Calculated properties

PBEsol predicts that Al4SbP3 in P-43m (on the lattice of Al4AsP3) has a Poisson's ratio ν_H in the Hill approximation of 0.325, a longitudinal acoustic velocity (polycrystalline average) of 6.877 km s⁻¹, a transverse sound velocity v_t of the polycrystalline aggregate of 3.503 km s⁻¹ and a Debye temperature from elastic wave velocities of 423.3 K. vdW-DF-cx gives B2 LuAu in Pm-3m a Poisson's ratio ν_H in the Hill approximation of 0.331, a longitudinal acoustic velocity (polycrystalline average) of 3.555 km s⁻¹, a transverse sound velocity v_t of the polycrystalline aggregate of 1.788 km s⁻¹ and a Debye temperature from elastic wave velocities of 216.2 K. When unstrained Mg2Ge (Fm-3m) is measured, the Debye temperature is 492 K (single crystal, from elastic constants). optB88-vdW predicts that antifluorite Mg2Ge in Fm-3m (using the Mg2Si cell parameters) has a Poisson's ratio ν_H in the Hill approximation of 0.172, a longitudinal acoustic velocity (polycrystalline average) of 6.076 km s⁻¹, a transverse sound velocity v_t of the polycrystalline aggregate of 3.826 km s⁻¹ and a Debye temperature from elastic wave velocities of 449.3 K. LDA predicts that Au3Sn in Pm-3m has a Poisson's ratio ν_H in the Hill approximation of 0.449, a longitudinal acoustic velocity (polycrystalline average) of 3.228 km s⁻¹, a transverse sound velocity v_t of the polycrystalline aggregate of 0.981 km s⁻¹ and a Debye temperature from elastic wave velocities of 126.6 K. PBEsol gives TiTaRuPt in Pmmm a Poisson's ratio ν_H in the Hill approximation of 0.344, a longitudinal acoustic velocity (polycrystalline average) of 5.024 km s⁻¹, a transverse sound velocity v_t of the polycrystalline aggregate of 2.449 km s⁻¹ and a Debye temperature from elastic wave velocities of 330.5 K. As measured, NaI (Fm-3m) has a Poisson's ratio of 0.28, a longitudinal speed of sound of 2.72 km/s (298 K), a transverse speed of sound of 1.518 km/s (NaCl structure, polycrystal, derived from elastic constants and density, VRH average) and a Debye temperature of 156.1 K (rock salt, from elastic constants). r2SCAN gives NaI in Fm-3m a Poisson's ratio ν_H in the Hill approximation of 0.254, a longitudinal acoustic velocity (polycrystalline average) of 2.885 km s⁻¹, a transverse sound velocity v_t of the polycrystalline aggregate of 1.658 km s⁻¹ and a Debye temperature from elastic wave velocities of 169.5 K. PBEsol predicts that Ge3C in P-4m2 (remark: doubtful: two programs disagree under PBEsol) has a Poisson's ratio ν_H in the Hill approximation of 0.234. PBEsol gives SnSiO4 in F-43m a Poisson's ratio ν_H in the Hill approximation of 0.407, a longitudinal acoustic velocity (polycrystalline average) of 7.381 km s⁻¹, a transverse sound velocity v_t of the polycrystalline aggregate of 2.926 km s⁻¹ and a Debye temperature from elastic wave velocities of 350.1 K. When PbTe (Fm-3m) is measured, the Poisson's ratio is 0.26, the longitudinal speed of sound is 2910 m/s, or 2.91 km/s (300 K, ultrasonic pulse-echo), the transverse speed of sound is 1600 m/s (NaCl type) and the Debye temperature is 130 K (calorimetric). r2SCAN predicts that rock-salt PbTe in Fm-3m has a Poisson's ratio ν_H in the Hill approximation of 0.251, a longitudinal acoustic velocity (polycrystalline average) of 3.102 km s⁻¹, a transverse sound velocity v_t of the polycrystalline aggregate of 1.788 km s⁻¹ and a Debye temperature from elastic wave velocities of 180.9 K. When Si (Fd-3m) is measured, the Poisson's ratio is 0.223 (isotropic aggregate from single-crystal elastic data). PBE predicts that Si in Ia-3 (remark: doubtful) has a Poisson's ratio ν_H in the Hill approximation of 0.205. As measured, BN (F-43m) has a Poisson's ratio of 0.15 (cubic), a Knoop hardness of 45 GPa (cubic), a longitudinal speed of sound of 16420 m/s (zinc blende, average calculated from measured elastic moduli), a transverse speed of sound of 11200 m/s (zinc blende, orientational average, inelastic X-ray scattering) and a Debye temperature of 1700 K (zincblende). r2SCAN+D4 predicts that BN in F-43m has a Poisson's ratio ν_H in the Hill approximation of 0.118, a Vickers hardness H_V from an empirical formula of 61.36 GPa, a longitudinal acoustic velocity (polycrystalline average) of 16.34 km s⁻¹, a transverse sound velocity v_t of the polycrystalline aggregate of 10.75 km s⁻¹ and a Debye temperature from elastic wave velocities of 1944 K. In experiments on SrTiO3 (Pm-3m), the Poisson's ratio is 0.226 (perovskite, 298 K, Hill average of single-crystal elastic constants, ultrasonic pulse), the longitudinal speed of sound is 8.03 km/s (perovskite structure, polycrystal), the transverse speed of sound is 4.778 km/s (perovskite, 298 K, Hill average of single-crystal elastic constants, ultrasonic pulse) and the Debye temperature is 433 K (oxygen-deficient, n-type). PBEsol predicts that cubic perovskite SrTiO3 has a Poisson's ratio ν_H in the Hill approximation of 0.238, a longitudinal acoustic velocity (polycrystalline average) of 8.141 km s⁻¹, a transverse sound velocity v_t of the polycrystalline aggregate of 4.772 km s⁻¹ and a Debye temperature from elastic wave velocities of 691.4 K. Measurements on GaSb (F-43m) find a Poisson's ratio of 0.248 (isotropic average of measured elastic constants), a microindentation hardness of 4.48 GPa, a longitudinal speed of sound of 4.3 km/s, a transverse speed of sound of 2.52 km/s and a Debye temperature of 269 K (from the low-temperature elastic constants, on a single crystal). MS2 predicts that zinc-blende GaSb in F-43m has a Poisson's ratio ν_H in the Hill approximation of 0.249, a Vickers hardness H_V from an empirical formula of 4.988 GPa, a longitudinal acoustic velocity (polycrystalline average) of 4.212 km s⁻¹, a transverse sound velocity v_t of the polycrystalline aggregate of 2.435 km s⁻¹ and a Debye temperature from elastic wave velocities of 263.3 K. PBE gives PbCNi3 in Pm-3m a Poisson's ratio ν_H in the Hill approximation of 0.387, a longitudinal acoustic velocity (polycrystalline average) of 4.484 km s⁻¹, a transverse sound velocity v_t of the polycrystalline aggregate of 1.925 km s⁻¹ and a Debye temperature from elastic wave velocities of 280.1 K. Experimentally, ZnTe (F-43m) has a Poisson's ratio of 0.3, a longitudinal speed of sound of 3.8 km/s (298 K) and a Debye temperature of 225 K (cubic, single crystal). PBEsol gives ZnTe a Poisson's ratio ν_H in the Hill approximation of 0.294, a longitudinal acoustic velocity (polycrystalline average) of 3.802 km s⁻¹, a transverse sound velocity v_t of the polycrystalline aggregate of 2.053 km s⁻¹ and a Debye temperature from elastic wave velocities of 224.8 K. PBEsol gives GeZrO3 in Pm-3m a Poisson's ratio ν_H in the Hill approximation of 0.320, a longitudinal acoustic velocity (polycrystalline average) of 7.147 km s⁻¹, a transverse sound velocity v_t of the polycrystalline aggregate of 3.679 km s⁻¹ and a Debye temperature from elastic wave velocities of 514.1 K.